Simulation summary

* NiSiP2 (P-4m2, no. 115): MACE-MPA-0 (machine-learned potential) cell volume per atom 17 Å³ per atom
* Hg3SeTe2 (I-4m2, no. 119), at 2 GPa: PBEsol cell volume per atom 31 Å³ per atom
* Ir2SrP2 (I4/mmm, no. 139), -3% uniaxial strain along [110]: r2SCAN cell volume per atom 18 Å³ per atom
* TiHf2Se6 (C2/m, no. 12): HSE06+D3 cell volume per atom 24 Å³ per atom
* Gd3Al (P4mm): PET-OMat-S (machine-learned potential) (remark: not the ground state) cell volume per atom 28 Å³ per atom
* Zn2Au3Cu3Ba8 (Fmm2, no. 42), Fmm2 order with 100% unlike pairs: PET-OMat-S (machine-learned potential) cell volume per atom 35 Å³ per atom
* MgRh4Al3 (P4/mmm): PET-MAD-S 1.6 (machine-learned potential) cell volume per atom 13 Å³ per atom
* Al2CoCu2Nb (Pmma, no. 51), -1% uniaxial strain along [010]: LDA cell volume per atom 13 Å³ per atom
* SnAu2MgSe4 (I-4, no. 82): r2SCAN+SOC cell volume per atom 27 Å³ per atom
* Hg2Cd2MgS5 (R3m, no. 160), at 6 GPa: PBEsol cell volume per atom 23 Å³ per atom
* CdZn3O4 (P-4m2), -1.5% biaxial strain in the (001) plane: LDA cell volume per atom 12 Å³ per atom
* NpP (P63/mmc, no. 194): r2SCAN (remark: doubtful: it relaxed to a cell whose proportions differ from the given one's by over 8%) cell volume per atom 25 Å³ per atom
* Al2In4N3As3 (P3m1, no. 156): r2SCAN cell volume per atom 20 Å³ per atom
* AlMo4GeC2 (P-6m2, no. 187): r2SCAN cell volume per atom 13 Å³ per atom
* Ba3SSe2 (P-3m1): PBEsol cell volume per atom 34 Å³ per atom
* BiLaO3 (C2/m, no. 12): r2SCAN cell volume per atom 18 Å³ per atom
* Pd3CoPtNi7 (Pmm2): EAM (force field) cell volume per atom 12 Å³ per atom
* AgCa2LiCl6 (R3, no. 146), at 1.5 GPa: vdW-DF cell volume per atom 25 Å³ per atom
* HfRh5 (Cmmm), -0.5% biaxial strain in the (001) plane: HSE12s cell volume per atom 14 Å³ per atom
* famatinite-type Cu3AsSe4, +1% biaxial strain in the (110) plane: MACE-MPA-0 (machine-learned potential) cell volume per atom 22 Å³ per atom
* TiSe2 (R-3m, no. 166): r2SCAN+D3(BJ) cell volume per atom 22 Å³ per atom; vs measured: TiSe2 (P-3m1): volume 21.80 Å³/atom (diffraction)
* PtFe2 (P-3m1, no. 164): MEAM (force field) cell volume per atom 13 Å³ per atom
* TaCo2Al (Fm-3m), +2% biaxial strain in the (110) plane: EAM (force field) cell volume per atom 14 Å³ per atom
* VNbNa2S4 (P-6m2, no. 187): SevenNet-l3i5 (machine-learned potential) cell volume per atom 17 Å³ per atom
* Al2Ni3Mn (P-3m1, no. 164): r2SCAN cell volume per atom 12 Å³ per atom
* ordered SnSe0.6Te0.4 (C2/m, no. 12), at 1.5 GPa: PBEsol cell volume per atom 27 Å³ per atom
* TaP (I41md, no. 109), -1.5% biaxial strain in the (100) plane: LDA cell volume per atom 15 Å³ per atom
* hexagonal-diamond Ge: rSCAN cell volume per atom 23 Å³ per atom; vs measured: Ge (Fd-3m): volume 22.63 Å³/atom (diffraction)
* Ca2TiGeO6 (I4/m): HSE06 cell volume per atom 11 Å³ per atom
* TaRuPb2O6 (P4/mmm, no. 123): MS2 cell volume per atom 13 Å³ per atom
* Ni3B2 (P4/mbm, no. 127), at 6 GPa: mBEEF cell volume per atom 8 Å³ per atom
* GaB4AsSb4 (Cm, no. 8), -1.2% biaxial strain in the (001) plane: PBEsol cell volume per atom 18 Å³ per atom